First-principles data

MACE-MPA-0 (machine-learned potential) gives BiYbSb (Amm2) a formation energy from the elements of -0.6 eV/atom.

MACE-MPA-0 (machine-learned potential) gives Al6TaTi (C2/m) a formation energy from the elements of -0.4 eV/atom.

rev-vdW-DF2 predicts that a sheet of WS2 (P63/mmc) (1 layer) (remark: doubtful: it includes the strain energy of another functional's geometry) has a formation energy from the elements of -0.9 eV/atom.

PET-OMat-S+D3(BJ) (machine-learned potential) predicts that Bi4AsTe4Cl (C2/m) has a formation energy from the elements of -0.3 eV/atom.

PET-OMAD-S (machine-learned potential) gives a 2D slab of Ga6Te3Se2S a formation energy from the elements of -0.4 eV/atom.

PBE+D3 predicts that In2AlCu3O6 (C2/m) (remark: doubtful: it includes the strain energy of another functional's geometry) has a formation energy from the elements of -1.4 eV/atom.

WC gives C54 titanium digermanide (remark: doubtful: it includes the strain energy of another functional's geometry) a formation energy from the elements of -0.5 eV/atom.

DFT-PBE gives InSc3N4 (R-3m) a formation energy from the elements of -1.3 eV/atom.

PBE+D3(BJ) predicts that BiAsSb6Se12 (Pm) has a formation energy from the elements of -0.3 eV/atom.

SevenNet-0 (machine-learned potential) predicts that SiGe (P63mc) has a formation energy from the elements of 0.0 eV/atom.

BLYP gives NbTaN (P3m1) (remark: doubtful: it includes the strain energy of another functional's geometry) a formation energy from the elements of -0.8 eV/atom.

rev-vdW-DF2 predicts that cubic boron monophosphide (remark: doubtful: it includes the strain energy of another functional's geometry) has a formation energy from the elements of -0.4 eV/atom. In experiments on it, the formation enthalpy is -115.5 kJ/mol (298 K, fluorine combustion calorimetry).

PBE+D3(BJ) gives LiOH (P4/nmm) a formation energy from the elements of -1.6 eV/atom. Experiment gives it a formation enthalpy of -487.23 kJ/mol (298 K).

DFT-r2SCAN predicts that Al4P3As (Amm2) (remark: doubtful: it includes the strain energy of another functional's geometry) has a formation energy from the elements of -0.7 eV/atom.

SevenNet-0 (machine-learned potential) predicts that AlInO3 (P63/mmc) has a formation energy from the elements of -2.3 eV/atom.

rev-vdW-DF2 predicts that a 2D slab of SnHfS2Se2 (Pm) (1-layer-thick film) (remark: doubtful: it includes the strain energy of another functional's geometry) has a formation energy from the elements of -0.9 eV/atom.

WC predicts that Ti4Hf4C5 (C2/m) (remark: doubtful: it includes the strain energy of another functional's geometry) has a formation energy from the elements of -0.8 eV/atom.

DFT-r2SCAN predicts that a 2D slab of ScBiSe2Te (R3m) (1-layer-thick film) (remark: doubtful: it includes the strain energy of another functional's geometry) has a formation energy from the elements of -1.0 eV/atom.

PET-OMat-S (machine-learned potential) predicts that Ir4C (Pm-3m) has a formation energy from the elements of 0.6 eV/atom.

SCAN gives PdNiGe2 (Pmn21) (remark: doubtful: it includes the strain energy of another functional's geometry) a formation energy from the elements of -0.4 eV/atom.

DFT-PBEsol predicts that scandium orthoaluminate (ScAlO3) (R32) has a formation energy from the elements of -3.4 eV/atom.

DFT-PBEsol gives NiCoAsP (Pmm2) a formation energy from the elements of -0.4 eV/atom.

LAK predicts that Al5PAs3Sb (R3m) (remark: doubtful: it includes the strain energy of another functional's geometry) has a formation energy from the elements of -0.5 eV/atom.

DFT-PBE predicts that germanium(IV) selenide (GeSe2) (Fdd2) has a formation energy from the elements of -0.3 eV/atom. Experimentally, GeSe2 (phase not stated) has a formation enthalpy of -93.2 kJ/mol (298.15 K).